DFT results

Crystal & Space group & System & Functional & Result & experimental value \\
\hline
Ca3Pm3TlGeN2 & #166 & (11-20)-oriented surface & r2SCAN+rVV10 & specific surface energy 1.18 J/m² & - \\
Si(SeO3)2 & P63mc & (0001) surface & r²SCAN & specific surface energy 0.02 J/m² & - \\
Sr4S3 & #166 & - & r²SCAN & density ρ 3.35 g cm⁻³; E_compound − E_competing phases 42 meV atom⁻¹; cohesive energy per atom 4.36 eV/atom; Fermi-level density of states 0.24 per eV per atom & - \\
ScNi3 & Pm-3m & - & r2SCAN+rVV10 & total magnetic moment per atom 0.15 μB per atom & - \\
Ba2FeN & #140 & - & r²SCAN & B_0 40 GPa & - \\
bixbyite Ti2O3 & #206 & - & r2SCAN+U & calculated minimum direct energy gap 0.57 eV & - \\
Fe2Co2B & #59 & - & r²SCAN & volume per atom 10.0 Å³ per atom & - \\
ZrVGe2 & #63 & - & r²SCAN & density ρ 7.07 g cm⁻³; E_compound − E_competing phases 77 meV atom⁻¹; cohesive energy per atom 5.11 eV/atom; Fermi-level density of states 0.28 per eV per atom & - \\
MnOs2B & #160 & - & r²SCAN & total magnetic moment per atom 0.00 μB per atom & - \\
Sc7Pd3H8 & P4/mmm & - & r²SCAN & ΔE_f -0.79 eV/atom & - \\
Ba4Mo3TcO12 & #229 & double counting: following, bands: r2scan, kelvin: 600 & r2SCAN+DMFT at 600 K & magnetic-ion PDOS normalized to the total DOS at the poorer DMFT gap edge (0 when the gap is absent or determined by a wide band) 0.00 % & - \\
KAg(NO3)F & P212121 & - & r²SCAN & rigidity modulus 7 GPa; E-modulus 20 GPa & - \\
Nb4GaC3 & P63/mmc & - & PBEsol+DMFT at 600 K with a fixed double counting & magnetic-ion PDOS normalized to the total DOS at the poorer DMFT gap edge (0 when the gap is absent or determined by a wide band) 0.00 % & - \\
BaTiS3 & #9 & gap: own, wavelength: 589, thickness: 500 & r2SCAN with independent particles and r2SCANh's gap, at long wavelengths & zero-frequency IPA refractive index n(0) 2.82; long-wavelength birefringence in the independent-particle approximation 0.346 & BaTiS3 (P63/mmc): refractive index = 2.61 (in the basal plane, polarised FTIR with ellipsometry); BaTiS3 (phase not stated): size of the birefringence = 0.76 (single crystal, largest value reported) \\
Co3Se4 & #162 & - & r²SCAN & B_0 79 GPa & - \\
BeGa2Te2 & #141 & - & r²SCAN & density ρ 5.09 g cm⁻³; E_compound − E_competing phases 43 meV atom⁻¹; cohesive energy per atom 3.12 eV/atom & - \\
BeSc2SiO6 & #14 & - & r²SCAN & total magnetic moment per atom 0.00 μB per atom & - \\
SrMnSi2O6 & #15 & - & r2SCAN+U & calculated bandgap 3.82 eV & - \\
FeCoPd2As2 & #115 & - & r²SCAN & ΔE_f -0.20 eV/atom & - \\
Sn2(PO4)F & P21/c & - & r2SCAN+rVV10 & volume per atom 15.1 Å³ per atom & - \\
LaYSc2O6 & #105 & - & r²SCAN & volume per atom 12.9 Å³ per atom & - \\
NbCo2As3 & #62 & - & r2SCAN+rVV10 & density ρ 8.19 g cm⁻³; E_compound − E_competing phases 157 meV atom⁻¹; cohesive energy per atom 4.59 eV/atom; Fermi-level density of states 0.54 per eV per atom & - \\
Ca2MnAl3 & #5 & (11-2)-oriented surface & r²SCAN & specific surface energy 1.03 J/m² & - \\
foordite (SnNb2O6) & - & (110)-oriented surface & r²SCAN & specific surface energy 0.69 J/m² & - \\